DFT results

At the MS2 level, ErVO4 (I41/amd) shows a ΔH_f of -3.11 eV/atom.
At the revPBE+D3 level, orthorhombic EuMnO3 shows a ΔH_f of -2.42 eV/atom.
According to HSEsol, hexagonal P4O10 (R3c) has a ΔH_f of -2.10 eV/atom. Experiment gives it a formation enthalpy of -2984 kJ/mol (hexagonal, 298.15 K, relative to white P).
At the PBE0 level, Ba2O15P5Rb (Pc) shows a ΔH_f of -2.59 eV/atom.
According to vdW-DF3-opt2, BLiO3Sr (P21/c) has a ΔH_f of -2.83 eV/atom.
At the HSE06+D3 level, AlCNb2 MAX phase shows a ΔH_f of -0.65 eV/atom.
At the PBEsol level, hexagonal Br3La shows a ΔH_f of -2.04 eV/atom. Experiment gives it a formation enthalpy of -907.2 kJ/mol.
According to r²SCAN+rVV10, S4TaTl3 (I-43m) has a ΔH_f of -0.79 eV/atom.
According to r²SCAN+rVV10, corrected for spin-orbit coupling, anosovite-type N5Ta3 has a ΔH_f of -1.31 eV/atom. When it is measured, the formation enthalpy is -849.8 kJ/mol (powder, high-temperature oxide melt drop solution calorimetry).
According to optB86b-vdW, F3Sb (Ama2) has a ΔH_f of -2.40 eV/atom. Experiment gives it a formation enthalpy of -907 kJ/mol.
At the optB88-vdW level, D022 Pd3Ta shows a ΔH_f of -0.48 eV/atom. Measurements on it find a formation enthalpy of -144.4 kJ/mol (direct synthesis calorimetry at 1473 K).
According to revTPSS, L12 Al3Sc (Pm-3m) has a ΔH_f of -0.47 eV/atom. In the lab, Al3Sc (Pm-3m) shows a formation enthalpy of -174 kJ/mol (L12 ordered cubic, 300 K).